Computed values

Within PET-OMat-S (machine-learned potential), monoclinic ZrTa4C5 in C2/m, No. 12 is found to have a Voigt–Reuss–Hill shear modulus of 185.1 GPa, a Hill-averaged Young's modulus of 458.3 GPa, a ν_VRH of 0.238, a longitudinal acoustic velocity (polycrystalline average) of 6.537 km/s, a transverse elastic wave velocity in the polycrystal of 3.833 km/s and a Debye temperature Θ_D from the average sound velocity of 560.0 K. When Ta0.8Zr0.2C (alloy, Fm-3m) is measured, the Young's modulus is 520 GPa (nanoindentation). When ZrTa4C5 (Fm-3m) is measured, the shear modulus is 178 GPa (298 K, about 91% dense) and the Poisson's ratio is 0.212 (298 K, about 89% dense).
rock-salt InN in Fm-3m, No. 225 was studied in GGA-PBE, where its Voigt–Reuss–Hill shear modulus equals 95.18 GPa, its Hill-averaged Young's modulus equals 238.1 GPa, its elastic stiffness c11 equals 251.7 GPa, its elastic stiffness c12 equals 113.0 GPa, its elastic stiffness c44 equals 117.7 GPa and its ν_VRH equals 0.251.
rock-salt ZnO in Fm-3m, No. 225 was studied in MACE-MPA-0+D3(BJ) (machine-learned potential), where its Voigt–Reuss–Hill shear modulus equals 73.43 GPa, its Hill-averaged Young's modulus equals 195.8 GPa and its total energy per atom referenced to the zinc-blende (B3) structure equals 86.50 meV atom⁻¹. In experiments on ZnO (P63mc), the Young's modulus is 127 GPa. In experiments on ZnO (zincite, P63mc), the shear modulus is 46.3 GPa (298 K, isotropic average, constant electric field).
hexagonal Cs2SnPCl in P-6m2, No. 187 was studied in PET-OMat-S (machine-learned potential), where its Voigt–Reuss–Hill shear modulus equals 4.23 GPa, its Hill-averaged Young's modulus equals 11.77 GPa, its elastic stiffness c11 equals 27.96 GPa, its elastic stiffness c12 equals 24.85 GPa, its elastic stiffness c13 equals 3.96 GPa and its elastic stiffness c33 equals 40.32 GPa.
Within PET-OMAD-S (machine-learned potential), rhombohedral AgCuIn in R3m, No. 160 is found to have a Voigt–Reuss–Hill shear modulus of 28.36 GPa, a Hill-averaged Young's modulus of 77.03 GPa, an elastic stiffness c11 of 111.2 GPa, an elastic stiffness c12 of 70.75 GPa, an elastic stiffness c13 of 77.46 GPa and an elastic stiffness c33 of 153.7 GPa.
cubic LiSbTe2 in Fd-3m, No. 227 was studied in PET-OMat-S (machine-learned potential), where its Voigt–Reuss–Hill shear modulus equals 17.82 GPa, its Hill-averaged Young's modulus equals 45.41 GPa, its ω_max(Γ) of the simulation cell equals 207.3 cm^-1, its ΔE relative to the R-3m configuration equals 0.194 meV atom⁻¹, its ν_VRH equals 0.274 and its longitudinal acoustic velocity (polycrystalline average) equals 3.216 km/s.
Within PET-OMat-S+D3(BJ) (machine-learned potential), orthorhombic ordered MgS0.6Se0.2Te0.2 in Imm2, No. 44 is found to have a Voigt–Reuss–Hill shear modulus of 15.19 GPa, a Hill-averaged Young's modulus of 41.50 GPa, a ν_VRH of 0.366, a longitudinal acoustic velocity (polycrystalline average) of 5.036 km/s, a transverse elastic wave velocity in the polycrystal of 2.314 km/s and a Debye temperature Θ_D from the average sound velocity of 266.1 K.
Within GGA-PBE, wurtzite ZnS in P6_3mc, No. 186 is found to have a Voigt–Reuss–Hill shear modulus of 32.49 GPa, a Hill-averaged Young's modulus of 84.31 GPa, an elastic stiffness c11 of 114.5 GPa, an elastic stiffness c12 of 51.09 GPa and an elastic stiffness c13 of 39.20 GPa. Measurements on ZnS (P63mc) find a shear modulus of 33.3 GPa (single crystal), a Young's modulus of 87.3 GPa (single crystal), a C11 of 122 GPa (single crystal, ultrasonic), a C12 of 59 GPa (single crystal, ultrasonic) and a C13 of 46 GPa (single crystal, ultrasonic).
Within GGA-PBEsol, hexagonal CaTe in P6_3/mmc, No. 194 is found to have a Voigt–Reuss–Hill shear modulus of 7.47 GPa, a Hill-averaged Young's modulus of 20.74 GPa and a ν_VRH of 0.388.
Within GGA-PBEsol, Au6CdZrSe6 in R3 is found to have a Voigt–Reuss–Hill shear modulus of 8.35 GPa, a Hill-averaged Young's modulus of 21.48 GPa, an elastic stiffness c11 of 21.25 GPa, an elastic stiffness c12 of 12.36 GPa and an elastic stiffness c13 of 12.32 GPa.
Within PET-OMat-S (machine-learned potential), cubic ordered Ge0.125Si0.875 in P-43m, No. 215 is found to have a Voigt–Reuss–Hill shear modulus of 58.85 GPa, a Hill-averaged Young's modulus of 143.1 GPa, an elastic stiffness c11 of 143.2 GPa, an elastic stiffness c12 of 54.11 GPa, an elastic stiffness c44 of 70.94 GPa and a ν_VRH of 0.215.
Within PBE+D3(BJ)-ATM, Ba2HfZrO6 in P4/mmm is found to have a Voigt–Reuss–Hill shear modulus of 98.59 GPa, a Hill-averaged Young's modulus of 244.8 GPa, an elastic stiffness c11 of 314.2 GPa, an elastic stiffness c12 of 79.60 GPa and an elastic stiffness c13 of 79.59 GPa.